Simulation summary

CdZn3O4 (R3m), at 3 GPa by DFT-HSE06 => mean atomic volume 12.7 Å3/atom
RaSrSe2 (R-3m) by r2SCAN+SOC => mean atomic volume 35.2 Å3/atom
Ta2AgCu (P4mm) by TM (remark: doubtful: the cell isn't fully relaxed) => mean atomic volume 16.1 Å3/atom
BaCaMg (I4mm) by DFT-PBEsol => mean atomic volume 39.6 Å3/atom
TiAuB (P-3m1) by r2SCAN+rVV10 => mean atomic volume 12.9 Å3/atom
Sn2CAs4 (Aea2) by DFT-r2SCAN => mean atomic volume 28.8 Å3/atom
CaAl2Ge2 (C2/m) by DFT-r2SCAN => mean atomic volume 21.5 Å3/atom; vs lab value: CaAl2Ge2 (P-3m1): volume = 21.68 Å³/atom (293 K, diffraction)
SrPtAs2O8 (C2/m) by SevenNet-l3i5+D3(BJ) (machine-learned potential) => mean atomic volume 13.9 Å3/atom
Zr4PtCu (I422) by EAM (force field) => mean atomic volume 19.6 Å3/atom
Au2CuSbSe4 (I-42m) by DFT-r2SCAN => mean atomic volume 25.5 Å3/atom
Ca2CdNSb (P4/mmm) by optB86b-vdW => mean atomic volume 21.3 Å3/atom
Au2HgSiTe4 (I-42m) by PET-MAD-S 1.6 (machine-learned potential) => mean atomic volume 30.9 Å3/atom